Simulation summary

| Formula | Space group | Case | Theory | Remark | Result | lab value |
|---|---|---|---|---|---|---|
| CaAu2GeS2Se2 | C2, monoclinic | Ga_Ge defect, 1 of 4 replaced | HSE06+D3(BJ) | - | calculated widest band gap in the vicinity of the Fermi level 1.241 eV; calculated E_LUMO − E_HOMO 0.000 eV | - |
| YAuO2 | R-3m, rhombohedral | Y_i^{0} defect, 28-atom supercell | HSE06 | - | calculated widest band gap in the vicinity of the Fermi level 0.707 eV; calculated E_LUMO − E_HOMO 0.000 eV | - |
| t-lanthanum vanadate | - | Y_La defect, 1 of 8 replaced | HSE06 | - | calculated widest band gap in the vicinity of the Fermi level 4.563 eV; calculated E_LUMO − E_HOMO 4.563 eV | LaVO4 (P21/c): optical gap 3.4 eV (roughly, from a Tauc plot that assumes an indirect gap, at room temperature, by diffuse reflectance, on a polycrystal) |
| ordered Pb4SnSe2.5Te2.5 | P1, triclinic | - | HISS | - | calculated widest band gap in the vicinity of the Fermi level 0.744 eV; calculated E_LUMO − E_HOMO 0.744 eV | - |
| Ag2HgGeS3Se | Cm | Ga substituting for Hg, 1 in 4 | HSE06 | - | calculated widest band gap in the vicinity of the Fermi level 0.777 eV; calculated E_LUMO − E_HOMO 0.000 eV | - |
| InGa5TeSe5 | - | In_Ga^{0} defect (site 1 of 5) in a sheet, 36-atom supercell | HISS | - | calculated widest band gap in the vicinity of the Fermi level 2.749 eV; calculated E_LUMO − E_HOMO 2.749 eV | - |
| beta-cristobalite silicon dioxide | I-42d, tetragonal | - | MGGAC | - | calculated widest band gap in the vicinity of the Fermi level 6.997 eV; calculated E_LUMO − E_HOMO 6.997 eV | SiO2 (α-quartz, P3121): band gap 8.9 eV |
| lanthanum zirconate pyrochlore | - | Sc_La defect, 1 of 8 replaced | PBEsol | - | calculated widest band gap in the vicinity of the Fermi level 3.854 eV; calculated E_LUMO − E_HOMO 3.854 eV | - |
| rocksaline MgMoN2 | - | Br_N defect, 1 of 16 replaced | TASK | - | calculated widest band gap in the vicinity of the Fermi level 0.325 eV; calculated E_LUMO − E_HOMO 0.000 eV | - |
| ordered Sc0.75In0.125Al0.125N | P-42m, tetragonal | V_Sc^{0} defect (site 2 of 3), 32-atom supercell | HSE06 | doubtful: the cell, or its vacuum, may be too small for this result | calculated widest band gap in the vicinity of the Fermi level 1.137 eV | - |
| Pb4S3Se | Fmm2 | - | HISS | - | calculated widest band gap in the vicinity of the Fermi level 0.930 eV; calculated E_LUMO − E_HOMO 0.930 eV | - |
| Ba2Ta2O7 | Cmcm | K substituting for Ba (12-fold site), 1 in 8 | HISS | - | calculated widest band gap in the vicinity of the Fermi level 4.905 eV; calculated E_LUMO − E_HOMO 0.000 eV; M_tot per cell 1 Bohr magnetons; maximum local spin moment 0.092 Bohr magnetons | - |
| RbCdCO3F | P-6c2 | Cs substituting for Rb, 1 in 6 | HSE06 | - | calculated widest band gap in the vicinity of the Fermi level 4.987 eV; calculated E_LUMO − E_HOMO 4.987 eV | undoped RbCdCO3F (P-6c2): band gap 5.35 eV (optical absorption edge) |
| CuP2O4H4 | P21/c | neutral O vacancy (site 2 of 2), 44-atom cell | rVV10 | - | calculated widest band gap in the vicinity of the Fermi level 2.427 eV; calculated E_LUMO − E_HOMO 0.365 eV | - |
| tetragonal perovskite lead titanium oxide | - | P_Pb defect, 1 of 8 replaced | HISS | - | calculated widest band gap in the vicinity of the Fermi level 2.732 eV; calculated E_LUMO − E_HOMO 0.671 eV; M_tot per cell 1 Bohr magnetons; maximum local spin moment 0.325 Bohr magnetons | - |
| Bi4V2O11 | P-1, triclinic | Mg_Bi defect (site 2 of 2), 1 of 8 replaced | HSE06 | - | calculated widest band gap in the vicinity of the Fermi level 2.065 eV; calculated E_LUMO − E_HOMO 1.052 eV; M_tot per cell 1 Bohr magnetons; maximum local spin moment 0.168 Bohr magnetons | - |
| SrV3O7 | Pmmn, orthorhombic | Cl_O defect (2-fold site), 1 of 28 replaced | HSE06 | - | calculated widest band gap in the vicinity of the Fermi level 3.184 eV; calculated E_LUMO − E_HOMO 3.184 eV; M_tot per cell 13 Bohr magnetons; maximum local spin moment 1.587 Bohr magnetons | - |
| CsGdMnSe3 | Cmcm, orthorhombic | - | PBEsol | not the ground state | calculated widest band gap in the vicinity of the Fermi level 0.294 eV; calculated E_LUMO − E_HOMO 0.294 eV | - |
| chalcopyrite BeGeAs2 | - | - | HSE06 | - | calculated widest band gap in the vicinity of the Fermi level 1.329 eV; calculated E_LUMO − E_HOMO 1.329 eV | - |
| ordered Cd0.2Zn0.8Te | Cm, monoclinic | Te_i^{0} defect, 30-atom supercell | GW (G0W0 from PBEsol) | - | calculated widest band gap in the vicinity of the Fermi level 1.452 eV; calculated E_LUMO − E_HOMO 1.452 eV | - |
| melilite Sr2CoGe2O7 | - | Co_Sr^{0} defect, 48-atom supercell | RS-DDH | - | calculated widest band gap in the vicinity of the Fermi level 3.984 eV; calculated E_LUMO − E_HOMO 3.984 eV; M_tot per cell 15 Bohr magnetons; maximum local spin moment 2.647 Bohr magnetons | - |
| zinc gallate (ZnGa2O4) | Imma, orthorhombic | Mg_Zn defect, 1 of 4 replaced | r2SCAN-L | - | calculated widest band gap in the vicinity of the Fermi level 1.786 eV; calculated E_LUMO − E_HOMO 1.786 eV | - |
| scandium trifluoride (ScF3) | R-3c, rhombohedral | - | HSE06 | - | calculated widest band gap in the vicinity of the Fermi level 8.872 eV; calculated E_LUMO − E_HOMO 8.872 eV | - |
| barium nickelate (BaNiO3) | P63mc, hexagonal | Hf_Ni defect, 1 of 6 replaced | M06-SX | - | calculated widest band gap in the vicinity of the Fermi level 3.636 eV; calculated E_LUMO − E_HOMO 3.636 eV | - |
| RbCaH6N3 | C2/c | neutral H vacancy (site 2 of 3), 44-atom cell | HSE06 | doubtful | calculated widest band gap in the vicinity of the Fermi level 2.521 eV | - |
| AgSe2O5 | P-1, triclinic | V_O^{0} defect (site 5 of 5), 32-atom supercell | sX-LDA | doubtful: the cells may be in different spin or electronic states, so their differences needn't come from the stated change | calculated widest band gap in the vicinity of the Fermi level 1.172 eV; calculated E_LUMO − E_HOMO 0.757 eV | - |
| H3SBr | R3m, rhombohedral | - | HSE06+D3(BJ) | - | calculated widest band gap in the vicinity of the Fermi level 5.598 eV; calculated E_LUMO − E_HOMO 5.598 eV | - |
| CdHg3Zn2S6 | Cm, monoclinic | Cd_Zn^{0} defect (site 1 of 2), 36-atom supercell | HSEsol | - | calculated widest band gap in the vicinity of the Fermi level 1.242 eV; calculated E_LUMO − E_HOMO 1.242 eV | - |
| CsK2YbP2O8 | P-3m1, trigonal | - | r2SCAN+SOC | 4f levels left out | calculated widest band gap in the vicinity of the Fermi level 5.890 eV; calculated E_LUMO − E_HOMO 5.890 eV | - |
| ordered Sc0.5In0.125Ga0.375N | P3m1, trigonal | V_Ga^{0} defect (site 2 of 3), 48-atom supercell | r2SCAN+D3(BJ) | doubtful: the cells may differ in a second way, such as a distortion that only some of them made, so their differences needn't come from the stated change | calculated widest band gap in the vicinity of the Fermi level 1.017 eV; calculated E_LUMO − E_HOMO 0.215 eV | - |
| Li3AlGa2O6 | C2/m, monoclinic | - | HSE06 | - | calculated widest band gap in the vicinity of the Fermi level 6.438 eV; calculated E_LUMO − E_HOMO 6.438 eV | - |
| Ba3Ti2SnO9 | Cmm2, orthorhombic | V_O^{0} defect (next to 2 Ti), 30-atom supercell | HSE06 | - | calculated widest band gap in the vicinity of the Fermi level 2.562 eV; calculated E_LUMO − E_HOMO 0.173 eV; M_tot per cell 2 Bohr magnetons; maximum local spin moment 0.386 Bohr magnetons | - |